DFT results

At the PET-MAD-S 1.6+D3(BJ) (machine-learned potential) level, NbTaO5 (space group Pm) (under an applied pressure of 3 GPa) shows a cell volume per atom of 13.5 Å^3/atom.
According to PBE+D3, Ga2AlAs2P (space group I-4m2) has a cell volume per atom of 22.4 Å^3/atom.
At the GGA-PBEsol level, ordered Ge0.5Si2.5N4 (space group I-4) shows a cell volume per atom of 9.9 Å^3/atom.
At the PBE+D3(BJ) level, TiAsCl (space group P3m1) shows a cell volume per atom of 20.3 Å^3/atom.
At the BLYP level, MgAl2CGe (space group P3m1) (at 3 GPa) shows a cell volume per atom of 16.0 Å^3/atom.
According to GGA-PBE, InScGe (space group F-43m) has a cell volume per atom of 25.2 Å^3/atom.
Measurements on unstrained Ag3KSe2 (C2/m) find a volume of 23.98 Å³/atom (diffraction). At the PET-MAD-S 1.6 (machine-learned potential) level, Ag3KSe2 (space group C2/m) (under biaxial strain of +2.4% in the (010) plane) shows a cell volume per atom of 25.0 Å^3/atom.
In the lab, Ti2BaO5 (C2) shows a volume of 12.70 Å³/atom (293 K, diffraction). According to PET-OMat-S+D3(BJ) (machine-learned potential), Ti2BaO5 (space group C2) has a cell volume per atom of 12.9 Å^3/atom.
At the WC level, ordered Rb0.4K0.6Cl (space group C2/m) (under biaxial strain of +2.4% in the (010) plane) shows a cell volume per atom of 27.5 Å^3/atom.
At the PET-OMat-S (machine-learned potential) level, InGa2N3 (space group Imm2) shows a cell volume per atom of 13.1 Å^3/atom.
In experiments on GeTe (Fm-3m), the volume is 27.16 Å³/atom (diffraction). At the optB88-vdW level, alpha-GeTe (space group R3m) shows a cell volume per atom of 28.4 Å^3/atom.
At the GGA-PBE level, ordered W0.5Mo0.5O3 (space group P4/mmm) (P4/mmm site ordering, fraction of unlike pairs = 67%) shows a cell volume per atom of 14.0 Å^3/atom.
According to rev-vdW-DF2, Al3B3N5P (space group P3m1) has a cell volume per atom of 13.3 Å^3/atom.
According to GFN1-xTB (tight binding), ordered Al0.75Ga0.25As (space group P-43m) (under biaxial strain of +1.5% in the (111) plane) has a cell volume per atom of 22.7 Å^3/atom.
According to SevenNet-l3i5 (machine-learned potential), PbMgSeTe (space group R3m) has a cell volume per atom of 28.4 Å^3/atom.
According to GGA-PBE, GeSi4 (space group Imma) has a cell volume per atom of 21.0 Å^3/atom.
According to LDA, FeTh2N3 (space group Immm) has a cell volume per atom of 13.4 Å^3/atom.
According to r²SCAN, IrRu3 (space group Pmm2) has a cell volume per atom of 13.7 Å^3/atom.
According to GGA-PBEsol, ordered SrZr0.5Ti0.5O3 (space group P4mm) has a cell volume per atom of 13.1 Å^3/atom.
According to LDA, tetragonal WMgSr2O6 has a cell volume per atom of 12.0 Å^3/atom.
According to PBE+D3(BJ), ZrSeTe (space group P63mc) has a cell volume per atom of 26.9 Å^3/atom.
As measured, unstrained Sn2Pt (Fm-3m) has a volume of 22.25 Å³/atom (diffraction). At the GGA-PBE level, fluorite-type Sn2Pt (under biaxial strain of -1.6% in the (001) plane) shows a cell volume per atom of 23.5 Å^3/atom.
At the GGA-PBEsol level, Al2Ru4NbTi (space group Pmm2) shows a cell volume per atom of 14.4 Å^3/atom.
At the PET-OMAD-S (machine-learned potential) level, VGe2Sb (space group R3m) (under biaxial strain of +0.8% in the (0001) plane) shows a cell volume per atom of 19.2 Å^3/atom.
At the GGA-PBE level, Ni3Zn3Pb2 (space group Pmm2) shows a cell volume per atom of 17.2 Å^3/atom.
Experiment gives unstrained GaInO3 (P63/mmc) a volume of 11.42 Å³/atom (diffraction). According to GGA-PBEsol, GaInO3 (space group Cm) ([010] axis strained uniaxially by -1.5%) has a cell volume per atom of 12.0 Å^3/atom.
At the PET-OMat-S (machine-learned potential) level, IrCoNiSi6 (space group I4mm) shows a cell volume per atom of 13.9 Å^3/atom.
According to r²SCAN, BiAgAuPd (space group R-3m) (under an applied pressure of 5 GPa) has a cell volume per atom of 18.5 Å^3/atom.
At the GFN1-xTB (tight binding) level, V3Ti3C2N4 (space group C2/m) (under biaxial strain of -2.4% in the (001) plane) shows a cell volume per atom of 8.4 Å^3/atom.
According to r²SCAN, In2NiCo (space group P4/mmm) (under biaxial strain of -2.4% in the (001) plane) (remark: doubtful) has a cell volume per atom of 14.9 Å^3/atom.
At the GGA-PBEsol level, ordered K0.5Li0.5HS (space group P-4m2) (under an applied pressure of 4 GPa) shows a cell volume per atom of 15.9 Å^3/atom.
In the lab, unstrained CaH2O2 (P-3m1) shows a volume of 10.96 Å³/atom (diffraction). According to CHGNet 0.3.0+D3(BJ) (machine-learned potential), portlandite (CaH2O2) (under biaxial strain of +4.5% in the (0001) plane) has a cell volume per atom of 11.1 Å^3/atom.